First-principles data

| crystal | space group | system | theory | calculated Eg [eV] | measured |
|---|---|---|---|---|---|
| TiPtZn | Cmcm | - | rMS-RPBEl | 0.0 | - |
| n = 2 Ruddlesden–Popper Sr3Ti2O7 | - | sheared by +1.5% between the [100] and [001] axes | optB86b-vdW | 1.9 | unstrained Sr3Ti2O7 (I4/mmm): band gap 3.22 eV (powder, photoelectrochemical photocurrent spectrum) |